Lattice constant c: theory against experiment

1T-Lu2CCl2. Experiment gives 9.092 Å (1T). Calculations give 9.06 Å with rVV10.

Pd5InP (P4/mmm). In the lab it is 6.927 Å (powder, Rietveld refinement) and 6.917 Å (tetragonal). Calculations give 6.968 Å with r2SCAN and 7.02 Å with PBE.

RbYS2 (R-3m). Experiment gives 22.827 Å (X-ray diffraction) and 22.827 Å (302 K, diffraction). Calculations give 22.96 Å with r2SCAN, 22.67 Å with PBEsol and 23.03 Å with PBE.

ZnBi2O6 (P42/mnm). Experiment gives 9.751 Å (trirutile, X-ray diffraction) and 9.742 Å (powder). Calculations give 9.811 Å with r2SCAN and 9.932 Å with PBE.